DFT results

compound; symmetry; system; method; remark; total magnetic moment per atom [μB per atom]; experiment
CaCoNiGe2; I-4m2; -3% biaxial strain in the (001) plane, other dimensions held; HSEsol; -; 0.19; -
VNbTi₂O₈; P2/m; -; PBEsol; -; 0.16; -
Fe6PtPdNi2; P4mm; -; HSE06; -; 2.07; -
Mg5Co6Al; Immm; -; PBEsol+SOC; doubtful: the result may owe much to the strain of another method's geometry; 0.54; -
FeI3; R-3; on the lattice of RuI3; r2SCAN+rVV10; -; 1.25; -
C₁₄H₈Fe₂N₆O₄S₄; P-1; at 6 GPa; LDA+U; -; 0.05; -
MnFeCo2Ni; Fmm2; -1.2% biaxial strain in the (001) plane; r2SCAN; -; 1.81; -
Mn2Fe5Pd3; P2/m; -; r2SCAN; -; 2.35; -
beta-O; R-3m; at 1 GPa; rev-vdW-DF2; -; 1.00; -
PdFeSb; P4/nmm; ferromagnetic alignment; HSE12; -; 1.08; -
CuPtCo₃; R3m; at 2.5 GPa; PBEsol; -; 1.06; -
Ga₂Mn₂Y₂C; C2/m; -; optB88-vdW; doubtful: the result may owe much to the strain of another method's geometry; 0.50; -
TiMnBr₆; R-3; -; PBEsol+SOC; -; 0.62; -
FeCo; P-3m1; -; LDA; not the ground state; 1.78; FeCo (ordered CsCl type, Pm-3m): saturation moment per atom = 2.5 μB (298 K, atomically ordered, approximate value)
FeRuSrO₆; P312; -; HSE06; -; 0.67; -
Al₃Ni₂CoRu₂; R3m; +3% strain applied along the [1-100] axis; HSE06; doubtful: the cells may be in different spin or electronic states, so their differences needn't come from the stated change; 0.43; -
Sn₃VSe₅Te₃; P3m1; -; r2SCAN+rVV10; -; 0.10; -
Cr₂Ti₂C₃; R3m; -; PBEsol; -; 0.03; -
Ni₂MnRhSe₈; C2/m; -; r2SCAN; not the ground state; 0.24; -
Sr3RuFe2O9; P-3m1; -; LDA; -; 0.57; -
MnWCaP₂; I-4m2; -2% strain applied along the [100] axis; r2SCAN; -; 0.60; -
HfMnCu₂S₄; I-42m; +2% (010) biaxial strain, out-of-plane dimension fixed; r2SCAN; -; 0.00; -
CoRhMnGe; F-43m; -2% strain applied along the [111] axis; PBEsol; -; 1.25; CoRhMnGe (LiMgPdSn-type (Y-type) cubic Heusler, F-43m): saturation moment per atom = 1.225 μB (5 K, vibrating sample magnetometry up to 50 kOe)
Mn2Rh3Sb; P-3m1; -; PBEsol; -; 1.55; -
U₃O₈; Cmmm; C222 starting geometry; BEEF-vdW; -; 0.18; -
CrBaF₆; R-3m; ferromagnetic configuration; r2SCAN; -; 0.25; -
post-perovskite Mn₂O₃; Cmcm; -; r2SCAN; -; 1.60; -
CoErC; P4₂/mmc; -0.8% strain applied along the [100] axis; r2SCAN; -; 1.32; -
BiGd₄SbN₄; P4/mmm; -; r2SCAN; -; 2.46; -
Fe₇Zr₄Ge₆; Im-3m; -; r2SCAN; -; 0.76; -
OsCl4; Cmmm; -1% biaxial strain in the (001) plane; rev-vdW-DF2; -; 0.00; -
CuCoFe₂B₄; Imm2; -0.8% strain applied along the [100] axis; r2SCAN; -; 0.28; -